At the HSE06 level, AuFe2Zr3(101) (space group P4/mmm, no. 123) (11.8 Å thick film) shows a computed energy gap of 0.00 eV. At the r2SCAN level, Mg2PdSc2(110) (space group I4/mmm, no. 139) (9.2 Å thick film) (remark: doubtful) shows a density of states N(E) averaged over approximately EF ± 0.2 eV of 0.658 states/eV per atom. At the r2SCAN level, bromine incorporated on the selenium sublattice (6-fold site) in Sc2Se3 (scandium(III) selenide) (space group R-3m, no. 166) (1/21 substitution) shows a computed maximum bandgap in the neighbourhood of the Fermi energy of 1.635 eV and a computed HOMO-LUMO gap of 0.000 eV. In the lab, undoped Sc2Se3 (Fddd) shows a band gap of 2.13 eV. According to PBEsol, AlCaMgPt2(100) (space group I-4m2, no. 119) (12.3 Å thick film) has a work function φ of 3.70 eV. According to vdW-DF3-opt1, Ag2AuNTe4 (space group P-421m) has a density of states N(E) averaged over approximately EF ± 0.4 eV of 0.522 states/eV per atom. At the rev-vdW-DF2 level, the (101) surface of TaRu3Ge2 (space group P4/mmm) (11.4 Å film) shows a work function φ of 4.83 eV. According to r2SCAN, Cu4InMn (space group P63mc, no. 186) has a density of states N(E) averaged over approximately EF ± 0.4 eV of 0.283 states/eV per atom, a degree of spin polarisation around EF of 13.54 % and a maximum local spin moment of 4.290 Bohr magnetons. In experiments on it, the ordered moment is 4.5 μB (for Mn, at 22 K, by neutron diffraction). At the PBEsol level, TaNi4Al5 (space group P4/mmm) (remark: without LO-TO splitting) shows an ω_max(Γ) of 364 cm^-1. According to WC, a (100) film of Pt3Ni (about 8 Å thick, with Co for the outermost Ni) has a density of states N(E) averaged over approximately EF ± 0.2 eV of 1.571 states/eV per atom, a degree of spin polarisation around EF of -28.64 % and a maximum local spin moment of 2.051 Bohr magnetons. According to TM, AlInSe2(010) (space group P-1, no. 2) (10.1 Å thick film) (remark: doubtful: it includes the strain energy of another functional's geometry) has a surface energy σ of 0.23 J/m2. At the LDA level, Se4TeZr (space group P2/m, no. 10) shows a harmonic average of the effective mass of holes over crystal directions of 0.145 m_0. At the r2SCAN+D3(BJ) level, an isolated sheet of TiTe (titanium monotelluride) (space group P4/nmm, no. 129) (N = 3 layers) shows a work function φ of 3.82 eV. At the PET-OMat-S (machine-learned potential) level, CaGa2Ni2 (space group P4/nmm, no. 129) shows an atomic volume of 16.9 A^3/atom. According to r2SCAN+rVV10, V4FeGe3 (space group I4/mcm) has a density of states N(E) averaged over approximately EF ± 0.4 eV of 0.698 states/eV per atom, a degree of spin polarisation around EF of -3.18 % and a maximum local spin moment of 2.721 Bohr magnetons. According to DD-RSH-CAM, BrCl3Cs4 (space group I4/mmm, no. 139) has a computed maximum bandgap in the neighbourhood of the Fermi energy of 7.976 eV and a computed HOMO-LUMO gap of 7.976 eV. According to HSE06, Al8Nb (space group R3m, no. 160) (dopants on mutually distant sites) has a density of states N(E) averaged over approximately EF ± 0.4 eV of 0.303 states/eV per atom. At the HSE06 level, CoCu5Y6(001) (space group Immm, no. 71) (21.6 Å thick film) (remark: doubtful: it includes the strain energy of another functional's geometry) shows a surface energy σ of 1.11 J/m2. According to HSEsol, Ba3Bi4Sc2 (space group C2/m, no. 12) has a computed direct gap Eg,dir of 0.991 eV. According to HSE06, InI2 (indium diiodide) (space group Pnna, no. 52) has an atomic volume of 47.0 A^3/atom. In the lab, InI2 (Pnna) shows a volume of 42.98 Å³/atom (diffraction). According to HSE06, a neutral Cu vacancy in Ru2CuO6 (space group P42/mnm) (36-atom cell) (remark: doubtful: the run may have ended in a false, metastable or unconverged electronic or spin state) has a density of states N(E) averaged over approximately EF ± 0.4 eV of 0.350 states/eV per atom. At the PBEsol level, a neutral iodine vacancy defect (site 1 of 2) in a sheet of ZrI2 (zirconium diiodide) (periodic cell with 36 atoms) shows an ionization potential of 3.89 eV. According to PBEsol, CrInO3(100) (space group Pnma, no. 62) (10.7 Å thick film) (remark: not the ground state) has a net magnetic moment μ of 0.60 μB per atom. According to PBEsol, a neutral zinc vacancy defect (site 2 of 2) in Hg2Se3TeZn2 (space group R3m, no. 160) (32-atom supercell, referenced to the pure elements) (remark: doubtful) has a defect formation enthalpy ΔHf of 2.00 eV. At the MACE-MPA-0 (machine-learned potential) level, a neutral oxygen vacancy defect in IK2LaO6 (space group Fm-3m, no. 225) (40-atom supercell, referenced to the pure elements) shows a defect formation enthalpy ΔHf of 2.37 eV.